First-principles data

Q: What does PET-OMAD-S (machine-learned potential) give for BaWAs3 [C2/m] (remark: without LO-TO splitting)?
A: The highest-frequency Γ mode without LO–TO splitting is 280 cm^-1.

Task: estimate the DFT-PBEsol result for chalcopyrite ZnGeSb2 [I-42d] (remark: without LO-TO splitting).
Answer: highest-frequency Γ mode without LO–TO splitting 222 cm^-1

Q: What does DFT-HSE06 give for LaY3Pd4O10 [Pm] (-2.4% biaxial strain in the (001) plane)?
A: The calculated band-gap energy is 3.08 eV.

Experimentally, unstrained CdSe (hexagonal, P63mc) has a band gap of 1.74 eV.
Task: estimate the r2SCAN0 result for wurtzite CdSe [P63mc] (-1.5% biaxial strain in the (0001) plane, other dimensions held).
Answer: calculated E_g^dir 2.665 eV

Q: What does DFT (LDA) give for Mn2FeHf3Sb6 [P-31m] (remark: doubtful: it includes the strain energy of another functional's geometry)?
A: The formation energy from the elements is -0.10 eV/atom.

Task: estimate the PET-OMat-S (machine-learned potential) result for AgSbSe [C2/m].
Answer: frequency of the lowest Γ-point optical mode (negative values denote imaginary frequencies) 22.13 cm^-1

Task: estimate the GW (G0W0 from r2SCAN) result for CdIn4P4Se [R3m].
Answer: calculated band-gap energy 1.20 eV

In the lab, unstrained WB (I41/amd) shows a volume of 10.27 Å³/atom (diffraction).
Q: What does PET-OMat-S (machine-learned potential) give for β-WB [Cmcm] (uniaxial strain ∥ [010]: +2.4%)?
A: The atomic volume is 10.6 Å³/atom.

Task: estimate the DFT-r2SCAN result for Pt4CuAl3 [P4/mmm].
Answer: atomic volume 14.1 Å³/atom

Task: estimate the HSEsol result for AgCuIn2 [Amm2].
Answer: calculated band-gap energy 0.00 eV

Task: estimate the DFT-r2SCAN result for NbPd2 [Immm] (external pressure of 2 GPa).
Answer: atomic volume 15.4 Å³/atom

Task: estimate the HISS result for CaIn2SnO6 [R3].
Answer: calculated E_g^dir 4.564 eV